Calculated properties

NaZn3(H2AsO4)(AsO4)2 (C2/c, monoclinic) by r²SCAN shifted to the HSE06 gap → refractive index at 589 nm (at 38° from a) 1.77, refractive index at 589 nm (at 15° from c) 1.77, refractive index at 589 nm (along b) 1.80 [experiment: refractive index = 1.778 (o'danielite, at 589 nm, greatest principal value, natural sample with 2.9% MgO)]
C6H16Cl2N4O10 (P2_1/c, monoclinic) by r²SCAN+rVV10 → volume 8.8 Å³ per atom [experiment: volume = 9.38 Å³/atom (293 K, diffraction)]
Zr2VSe4 (C2/m, monoclinic) by DFT-r2SCAN → states at the Fermi level 0.38 per eV per atom
YNi7O12 (Im-3, cubic) by r²SCAN+U → unscreened plasma energy of free electrons 2.63 eV, sunlight absorbed by an opaque piece 63 %, daylight through a 10 nm film 59 %, mean interband ε2 from 800 to 2500 nm 12